DFT results

With DFT (LDA), we obtain for trigonal ordered ZnS0.5Te0.5 (P3m1) (-1.5% biaxial strain in the (11-20) plane) an atomic volume of 22.5 A^3/atom.

Calculations on rhombohedral ordered CdSe0.5Te0.5 (R3m) with B3LYP yield a calculated Eg^dir of 1.228 eV.

Calculations on cubic CdS (F-43m) (on the lattice of CdSe) with GW (G₀W₀@PBE) yield a calculated band-gap energy of 1.48 eV. Experiment gives unstrained CdS (sphalerite, F-43m) a band gap of 2.42 eV (298 K).

Calculations on B2 TiRu (Pm-3m) with DFT-PBE yield a ΔHf of -0.73 eV per atom. Experimentally, it has a formation enthalpy of -154 kJ/mol (calorimetry).

Calculations on A-type Y2O3 (P-3m1) with DFT-PBEsol yield an elastic constant C33 of 181.5 GPa and an elastic constant C44 of 87.21 GPa.

Calculations on a 2D form of BiSbI6 (-1% uniaxial strain along a shortest lattice vector) with DFT-r2SCAN yield an EA of 3.97 eV.

With PBE+D3, we obtain for tetragonal AsF5 (I4/m) (+1.6% biaxial strain in the (001) plane) (remark: doubtful: it relaxed to a cell whose proportions differ from the given one's by over 8%) an energy difference ΔE with respect to the unstrained lattice of 1.486 meV atom⁻¹ and a ⟨σ∥⟩ (tension positive) of 0.939 GPa.

Calculations on tetragonal MnFePt3Ni3 (P-4m2) with DFT-PBE yield a near-Fermi-level density of states (DOS, window half-width ≈ 0.2 eV) of 0.654 states/eV per atom, a degree of spin polarisation around EF of -28.34 % and a highest spin magnetic moment among all atomic sites of 3.647 μ_B.

With DFT (LDA), we obtain for cubic Li6MgCl8 (Fm-3m) an atomic volume of 16.6 A^3/atom.

With MACE-MPA-0 (machine-learned potential), we obtain for rhombohedral AuSbSSe (R3m) (remark: without LO-TO splitting) a highest phonon wavenumber at q = 0 (without LO–TO splitting) of 346 cm⁻¹.

Calculations on VPtSe4 (P2/m) (at 6 GPa) with DFT-PBEsol yield an atomic volume of 18.4 A^3/atom.

Calculations on trigonal Pb3SeTe2 (P-3m1) with DFT-PBEsol yield an atomic volume of 31.5 A^3/atom.

Calculations on cubic Co3TlN (Pm-3m) with DFT-PBE yield a near-Fermi-level density of states (DOS, window half-width ≈ 0.2 eV) of 0.661 states/eV per atom, a degree of spin polarisation around EF of -41.67 %, a Voigt–Reuss–Hill shear modulus of 81.19 GPa, a Young's modulus E in the Hill approximation of 212.7 GPa, an elastic constant C11 of 295.0 GPa and an elastic constant C12 of 132.2 GPa.

With DFT-PBEsol, we obtain for tetragonal ordered BaHf0.5Zr0.5O3 (P4/mmm) (-1.5% uniaxial strain along [110]) a lowest optical phonon frequency at Γ (imaginary shown as negative) of 76.44 cm⁻¹, a direction-averaged optical dielectric constant of 4.833 and an orientationally averaged refractive index in the long-wavelength limit of 2.198.

Calculations on hexagonal BaPtGe (P-6m2) with DFT-PBEsol (remark: doubtful) yield a Fermi velocity averaged over the Fermi surface of 3.508 10⁵ m/s.

With DFT-PBE, we obtain for monoclinic ZrTiN2O (Cc) (-2% biaxial strain in the (001) plane) a calculated Eg^dir of 1.926 eV.